Calculated properties

When Na2In2GeSe6 [Cc] is calculated with B3LYP, the calculated E_g is 2.62 eV. Experimentally, it has a band gap of 2.47 eV (powder, UV-vis-NIR diffuse reflectance). We ran r²SCAN, at 300 K with vibrations on wolframite-type WMgO₄ [P2/c, no. 13] and found that its mean atomic volume is 11.1 Å^3/atom. In experiments on it, the volume is 11.00 Å³/atom (diffraction). We ran rVV10 on 3R-ZrCl₂ [R3m, no. 160] and found that its mean atomic volume is 21.9 Å^3/atom. Experimentally, ZrCl2 (R3m) has a volume of 21.33 Å³/atom (diffraction). We ran rVV10 on Hg₃Tl₂S₄ [C2/c, no. 15] and found that its mean atomic volume is 27.0 Å^3/atom. When it is measured, the volume is 25.07 Å³/atom (293 K, diffraction). When CsYCdSe3 [Cmcm] (on the r2SCAN+rVV10 structure) is calculated with CAM-B3LYP, the calculated E_g is 5.73 eV. In the lab, it shows an optical gap of 2.54 eV (for light along the 11.1 Å axis, at an unstated temperature, by optical absorption, on a single crystal). When fcc Ir [Fm-3m] is calculated with optB88-vdW, the total magnetic moment per atom is 0.00 μB per atom. When V6O13 [C2/m] is calculated with PBEsol, Reuss's bound at 300 K, on the crystal relaxed again in that, the bulk modulus B_0 is 168 GPa. We ran RPBE on ZnGd₂BaO₅ [Pnma, no. 62] and found that its Gd spin magnetic moment m_s is 6.82 μB. We ran r²SCAN0 on wurtzite InN [P63mc] and found that its Θ_D is 404 K. Measurements on InN (P63mc) find a Debye temperature of 660 K (wurtzite, calorimetric, calorimetry). When Ga₃Ce₃Ge₂O₁₀S₃ [P-62c, no. 190] is calculated with vdW-DF3-opt2, the Ce spin magnetic moment m_s is 0.92 μB. When hcp Er is calculated with r²SCAN+rVV10 (remark: 4f moments left out), the Er spin magnetic moment m_s is 0.34 μB. As measured, it has an ordered moment of 9 μB (hcp, for Er, neutron diffraction). When AuLa [Pnma, no. 62] is calculated with r²SCAN+rVV10, the formation energy from the elements is -0.87 eV per atom. When α-KNO₃ [Pnma, no. 62] is calculated with BLYP, the optical permittivity ε_opt is 2.02. We ran HSE06+D3 on antifluorite K₂Se and found that its mean atomic volume is 35.2 Å^3/atom. Measurements on K2Se (Fm-3m) find a volume of 37.69 Å³/atom (diffraction). We ran vdW-DF-cx on B1 SrSe (remark: without LO-TO splitting) and found that its highest optical phonon frequency at Γ is 139 1/cm. In experiments on it, the zone-centre TO phonon is 141 cm⁻¹. When BiRbGeS₄ [P2₁/c, no. 14] is calculated with BEEF-vdW, the lattice constant a is 6.795 Å, the lattice parameter b is 7.056 Å, the lattice constant c is 18.374 Å and the unit cell parameter beta is 108.20 deg.